Simulation summary

NbTaN (#8), C_N (site 2 of 2), x_C = 11.1%
functional: GGA-PBEsol
unit-cell parameter a: 5.278 Å
b-axis lattice constant: 9.144 Å
unit cell dimension c: 4.924 Å
average distance from the dopant site to its 6 nearest neighbors: 2.150 Å
relative change in volume per atom: 0.447 %

AlCo2Cr (#225), Mn_Cr, 1/8 substitution
functional: GGA-PBEsol
unit-cell parameter a: 5.635 Å
average distance from the dopant site to its 8 nearest neighbors: 2.461 Å
relative change in volume per atom: -0.069 %

Zn3HgS2Te2 (#156), I_Te (site 1 of 4), 1/12 substitution
functional: GGA-PBEsol
unit-cell parameter a: 4.154 Å
unit cell dimension c: 27.23 Å
average distance from the dopant site to its 4 nearest neighbors: 2.924 Å
relative change in volume per atom: 1.389 %

AlGaAg2O4 (#164)
functional: GGA-PBE
unit-cell parameter a: 2.976 Å
unit cell dimension c: 12.45 Å

Ti8C5 (#166), Hf_Ti (3-fold site), 1/16 substitution
functional: GGA-PBE
unit-cell parameter a: 6.163 Å
unit cell dimension c: 14.93 Å
average distance from the dopant site to its 3 nearest neighbors: 2.222 Å
relative change in volume per atom: 1.273 %

Al4CuNiPt2 (#5)
functional: GGA-PBE
unit-cell parameter a: 5.963 Å
b-axis lattice constant: 11.81 Å
unit cell dimension c: 3.129 Å

GeSi4C5 (#8), N_C (site 4 of 5), 1/15 substitution
functional: GGA-PBE
unit-cell parameter a: 10.35 Å
b-axis lattice constant: 3.123 Å
unit cell dimension c: 7.637 Å
average distance from the dopant site to its 4 nearest neighbors: 1.927 Å
relative change in volume per atom: -0.804 %

LaAuAl3 (I4mm)
functional: GGA-PBEsol
unit-cell parameter a: 4.350 Å
unit cell dimension c: 10.80 Å
lab value: a = 4.366 Å (295 K)

PbC2O4 (#2), N_C (site 1 of 2), 1/8 substitution
functional: rev-vdW-DF2
unit-cell parameter a: 5.553 Å
b-axis lattice constant: 5.683 Å
unit cell dimension c: 6.840 Å
average distance from the dopant site to its 2 nearest neighbors: 1.308 Å
relative change in volume per atom: -0.037 %

W3S4Se2 (#156), Cl_S (site 2 of 4), 1/16 substitution
functional: PBE+D3(BJ)
unit-cell parameter a: 3.195 Å
unit cell dimension c: 18.48 Å
average distance from the dopant site to its 3 nearest neighbors: 2.524 Å
relative change in volume per atom: -0.035 %

MoSiC2 (#156), Sb_Si (site 2 of 2), 1/8 substitution
functional: GGA-PBEsol
unit-cell parameter a: 3.121 Å
unit cell dimension c: 11.10 Å
average distance from the dopant site to its 4 nearest neighbors: 2.090 Å
relative change in volume per atom: 2.679 %

CuNiCo (#156), Fe_Co, x_Fe = 25%
functional: GGA-PBE
unit-cell parameter a: 2.509 Å
unit cell dimension c: 6.227 Å
average distance from the dopant site to its 12 nearest neighbors: 2.517 Å
relative change in volume per atom: 0.794 %

InTe (#140), Se_Te, 25% Se doping, +1% biaxial strain in the (001) plane
functional: GGA-PBEsol
unit-cell parameter a: 8.416 Å
unit cell dimension c: 6.898 Å
average distance from the dopant site to its 2 nearest neighbors: 2.626 Å
relative change in volume per atom: -1.636 %

MoWSe4 (#12)
functional: PBE+D3(BJ)
unit-cell parameter a: 26.13 Å
b-axis lattice constant: 3.280 Å
unit cell dimension c: 5.682 Å
mass per unit volume: 8.323 g/cm^3
⟨dNN⟩: 2.531 Å
conventional unit-cell parameter β: 102.6 degrees

Y2PCl3 (P4/mmm)
functional: r²SCAN
unit-cell parameter a: 5.536 Å
unit cell dimension c: 5.285 Å

Ba2PdO3 (Immm), F substituting for O (next to 1 Pd), 1 in 15
functional: GGA-PBEsol
unit-cell parameter a: 3.807 Å
b-axis lattice constant: 4.114 Å
unit cell dimension c: 13.29 Å
average distance from the dopant atom to the nearest neighboring atom: 2.239 Å
relative change in volume per atom: 0.856 %